Simulation summary

Formula & Space group & Case & Functional & Remark & Result & measured \\
\hline
BaCu₄P₂ & R3̄m & (0001)-plane biaxial strain: -3% & HSE06 & - & calculated bandgap energy 0.0 eV & - \\
Cd3SeTe2 & C222 & - & GGA-PBEsol & doubtful & atomic volume 28 Å³/atom & - \\
FeAl & Pm3̄m & (111)-plane biaxial strain: +0.8% & r²SCAN & doubtful: the cell's symmetry or starting geometry may have kept it from a lower structure & atomic volume 12 Å³/atom & unstrained FeAl (Pm-3m): volume = 12.32 Å³/atom (diffraction) \\
K4Cu2AsSb & Amm2 & -3% uniaxial strain along [100] & r²SCAN & - & directionally averaged hole effective mass (harmonic mean) 1.736 m₀ & - \\
Co₄AgFe & Pmm2 & - & EAM (force field) & without LO-TO splitting & highest Γ-point phonon frequency 289 1/cm & - \\
Ag5Au2 & I4/mmm & +2% biaxial strain in the (100) plane & HSE06 & doubtful: the k-mesh, or the interpolation on it, may be too coarse & average DOS within approximately ±0.2 eV of the Fermi level 0.202 states/eV per atom & - \\
InGaAl₂N₄ & P3m1 & - & MACE-MPA-0 (machine-learned potential) & - & formation enthalpy -0.8 eV/atom & - \\
SrRhO₆Br & P312 & - & r²SCAN & doubtful: two programs disagree under PBEsol & calculated minimum direct band gap 1.062 eV & - \\
Cd₃Be₂STe₄ & Cm & - & r²SCAN & - & bulk modulus 49 GPa & - \\
Ba₂SrRu₃O₉ & R3̄m & at 6 GPa & GGA-PBEsol & - & atomic volume 13 Å³/atom & - \\
Ir2NiCu2Al5 & Cm & - & BEEF-vdW & - & average DOS within approximately ±0.2 eV of the Fermi level 0.406 states/eV per atom & - \\
PbMgSn₃Se₂Te₃ & Amm2 & (001)-plane biaxial strain: +0.5% & PET-OMat-S (machine-learned potential) & - & E(ε) − E(0) 0.481 meV atom⁻¹; average in-plane stress (tensile positive) 0.496 GPa & - \\
Cr3Rh13 & Amm2 & at 8 GPa & GGA-PBEsol & doubtful & lattice parameter a 7.405 angstrom; cell length b 7.419 angstrom; lattice parameter c 7.464 angstrom; calculated density 12.10 g/cm^3; mean nearest-neighbour (NN) spacing 2.565 angstrom; minimum distance from Rh to its nearest neighbors 2.530 angstrom & - \\
Zr3RuZn2 & I4/mmm & I4/mmm order with 67% unlike pairs & r²SCAN & - & average DOS within approximately ±0.4 eV of the Fermi level 0.560 states/eV per atom; relative energy vs. P4/mmm ordering 49.22 meV atom⁻¹ & - \\
hexagonal La₂O₃ & P3̄m1 & +1.5% [11̄00]/[0001] shear strain & GGA-PBEsol & - & calculated minimum direct band gap 3.858 eV & La2O3 (C-form, Ia-3): optical gap = 5.6 eV (film, onset of strong absorption, UV absorption edge) \\
TaW₅Mo₄ & P4/mmm & - & r2SCAN-L & - & calculated bandgap energy 0.0 eV & - \\
CsVCl3 & P63/mmc & - & vdW-DF2 & doubtful: the run may have ended in a false, metastable or unconverged electronic or spin state & magnetic moment 0.5 μB/atom & - \\
Sr₂IrPtGa₄ & Amm2 & (001)-plane biaxial strain: -1.5% & GGA-PBEsol & - & atomic volume 21 Å³/atom & - \\
Mn₃Au₅ & P4/mmm & - & PET-OMat-S (machine-learned potential) & - & formation enthalpy -0.1 eV/atom & - \\
C₁₈H₁₆Cl₂N₄Pd & P1̄ & at 0.5 GPa & PBEsol+DMFT & - & calculated bandgap energy 1.1 eV & - \\
Nb₂CoAl₃ & R3̄m & - & GGA-PBEsol & - & formation enthalpy -0.4 eV/atom & - \\
La₄Ir₃Ge & Pmm2 & - & MACE-MPA-0 (machine-learned potential) & - & lowest optical-branch frequency at the BZ center (negative for an imaginary mode) 36.28 1/cm & - \\
Si₂H₈NO₂P & P2₁/c & - & rVV10 & - & Voigt–Reuss–Hill shear modulus 5.55 GPa; Hill-averaged Young's modulus 14.06 GPa; ν (Hill average) 0.268 & - \\
Ni₂In₃ & P3̄m1 & +0.75% uniaxial deformation along [112̄0] & WC & - & average DOS within approximately ±0.2 eV of the Fermi level 0.344 states/eV per atom & - \\
RuPt₄NiAl₄ & Amm2 & - & GGA-PBEsol & - & average DOS within approximately ±0.2 eV of the Fermi level 0.501 states/eV per atom; spin polarization near the Fermi level 5.77 %; largest on-site spin moment 0.199 Bohr magnetons & - \\
CrCo & Pm-3m & on the lattice of CrAl & MACE-MPA-0 (machine-learned potential) & - & Voigt–Reuss–Hill shear modulus 34.90 GPa; Hill-averaged Young's modulus 92.43 GPa; ν (Hill average) 0.324 & - \\
AgSc4AlSe8 & P-42m & +1.2% uniaxial strain along [100] & HSE06 & - & lattice parameter c 11.40 angstrom; calculated density 3.804 g/cm^3; mean nearest-neighbour (NN) spacing 2.490 angstrom; minimum distance from Ag to its nearest neighbors 2.677 angstrom; longest Ag bond length in the first coordination shell 2.677 angstrom; mean ε_trans -0.491 % & - \\
PbAu₂SiSe₄ & I222 & - & GGA-PBEsol & doubtful: it relaxed to a cell whose proportions differ from the given one's by over 8% & relative permittivity ε_r (electronic contribution, averaged over directions) 10.50; mean long-wavelength refractive index 3.241 & - \\
Mg₂Ge & Pnma & (001)-plane biaxial strain: -0.8% & LDA & - & average DOS within approximately ±0.4 eV of the Fermi level 0.207 states/eV per atom; E(ε) − E(0) 1.018 meV atom⁻¹; average in-plane stress (tensile positive) -0.987 GPa & - \\
Ni₅PbSi & P4/mmm & - & HSE06 & - & calculated bandgap energy 0.0 eV & - \\
P3-type NaVS₂ & - & uniaxial ε_[112̄0] = +2%, ε_⊥ = 0 & LDA & not the ground state & average DOS within approximately ±0.2 eV of the Fermi level 1.018 states/eV per atom; avg. Fermi velocity v_F 0.899 10⁵ m/s; spin polarization near the Fermi level 99.50 %; largest on-site spin moment 2.162 Bohr magnetons & - \\
MgCoAu₂B & P4/mmm & at the lattice parameters of MgCoCu₂B & BEEF-vdW & - & magnetic moment 0.2 μB/atom & - \\